DFT results

Task: estimate the vdW-DF3-opt2 result for PtNi₂Cd₆ (P3̄m1, No. 164).
Answer: calculated bandgap energy 0.0 eV

Q: What does optPBE-vdW give for LuCrO4 (I41/amd) (spins alternating (001) planes)?
A: The D(E) averaged from about 0.4 eV below to about 0.4 eV above EF is 0.439 states/eV per atom and the largest local magnetic moment (spin contribution) is 0.817 μ_B.

Q: What does DFT-PBEsol give for CuSrSb (P4/nmm, No. 129)?
A: The D(E) averaged from about 0.2 eV below to about 0.2 eV above EF is 0.175 states/eV per atom, the Voigt-Reuss-Hill Poisson ratio ν_VRH is 0.263, the longitudinal acoustic velocity (polycrystalline average) is 3.826 km s⁻¹, the transverse sound velocity vt of the polycrystalline aggregate is 2.168 km s⁻¹ and the elastic-constant Debye temperature TD is 246.3 K.
As measured, CuSrSb (P63/mmc) has a longitudinal speed of sound of 4.24 km/s (at room temperature, by ultrasonic pulses, on a polycrystal), a transverse speed of sound of 2.5 km/s (polycrystal, 295 K, ultrasonic pulse) and a Debye temperature of 279 K (polycrystal, from elastic constants, from room-temperature ultrasonic sound velocities).

Task: estimate the DFT (LDA) result for MnTe2 (Cmce).
Answer: magnetic moment per atom 0.7 μ_B/atom

Task: estimate the optB88-vdW result for trisodium phosphide (Pm3̄m, No. 221).
Answer: calculated lowest direct bandgap 0.597 eV

Task: estimate the MVS result for triiron boride (I4̄2m, No. 121) (under biaxial strain of -2.4% in the (100) plane).
Answer: D(E) averaged from about 0.4 eV below to about 0.4 eV above EF 0.528 states/eV per atom, spin polarization P close to the Fermi level -34.84 % and largest local magnetic moment (spin contribution) 2.502 μ_B

Q: What does DFT-PBEsol give for Ir₆W₂SiGe₃ (I4mm, No. 107)?
A: The enthalpy of formation is -0.2 eV/atom.

Task: estimate the DFT-r2SCAN result for Ag₃NiCo₃Ru (P1, No. 1) (53% unlike-species pairs, P1 ordering).
Answer: D(E) averaged from about 0.4 eV below to about 0.4 eV above EF 0.787 states/eV per atom, spin polarization P close to the Fermi level -57.08 % and largest local magnetic moment (spin contribution) 2.076 μ_B

Task: estimate the DFT-r2SCAN result for ordered Sn₀.₁Ge₀.₁Si₀.₈ (Imm2, No. 44) ([001] axis strained uniaxially by +2%).
Answer: cell volume per atom 22 Å^3/atom

Task: estimate the HSE06+D3(BJ) result for In₂Zn₂S₂Se₃ (P3̄m1, No. 164).
Answer: enthalpy of formation -0.7 eV/atom

Task: estimate the DFT-PBEsol result for KCNS (Pbcm, No. 57) (uniaxial [100] strain of +3%, laterally clamped).
Answer: static relative permittivity 7
Experimentally, unstrained KCNS (Pbcm) has a static permittivity of 7.9 (295 K, dielectric measurement at 2 MHz).

Task: estimate the DFT-r2SCAN result for ZnIr₇ (Fm3̄m, No. 225) (remark: doubtful).
Answer: D(E) averaged from about 0.2 eV below to about 0.2 eV above EF 0.690 states/eV per atom

Task: estimate the DSH result for CdNb2O6 (C2/m).
Answer: E_onset (α = 10 μm⁻¹) 6.555 eV, reflectivity at 589 nm 11.30 %, real refractive index (589 nm) 2.013, optical constant k at λ = 589 nm 0.000, real refractive index (193 nm) 2.822 and optical constant k at λ = 193 nm 0.061

Task: estimate the DFT-PBEsol result for HfSi₃O₈ (C2/m, No. 12).
Answer: enthalpy of formation -2.9 eV/atom

Task: estimate the DFT-r2SCAN result for Cu₅Cr (P4/mmm, No. 123) (remark: not the ground state; doubtful).
Answer: enthalpy of formation 0.2 eV/atom

Task: estimate the DFT-PBEsol result for GaIn₅P₄Sb₂ (Pmm2, No. 25) (under biaxial strain of -0.8% in the (010) plane).
Answer: cell volume per atom 27 Å^3/atom

Task: estimate the DFT-PBEsol result for LiBaSi (P6₃/mmc, No. 194).
Answer: theoretical density 3.482 g/cm3, average nearest-neighbor distance 2.970 angstrom, lattice parameter a 4.720 angstrom and average of the 3 shortest interatomic distances from the Li site 2.725 angstrom

Task: estimate the HSEsol result for Al₂CoSeO₈ (Cmmm, No. 65).
Answer: magnetic moment per atom 0.1 μ_B/atom

Q: What does PET-OMat-S (machine-learned potential) give for MoW₂Si₂ (P4/mbm, No. 127)?
A: The enthalpy of formation is -0.1 eV/atom.

Q: What does DFT-r2SCAN give for CaSr₂BaS₄ (Cmmm, No. 65) (under biaxial strain of -1% in the (001) plane)?
A: The calculated lowest direct bandgap is 2.646 eV.

Q: What does DFT-PBEsol give for TiNbPb2As2 (P4mm)?
A: The cell volume per atom is 21 Å^3/atom.

Q: What does Stillinger-Weber (force field) give for Hg₄SSeTe₂ (I4̄, No. 82) (+2.4% equibiaxial strain in (100), other strain components zero)?
A: The strain-induced change in total energy is 11.32 meV/atom and the direction-averaged in-plane stress σip (positive for tension) is 2.405 GPa.

Task: estimate the DFT-PBEsol result for ZrHfAsP (P6̄m2, No. 187).
Answer: lowest ω_opt(Γ) (< 0 if imaginary) 90.26 cm^-1

Q: What does DFT-HSE06 give for ZrHfBa₂F₁₂ (C222, No. 21)?
A: The calculated bandgap energy is 8.9 eV.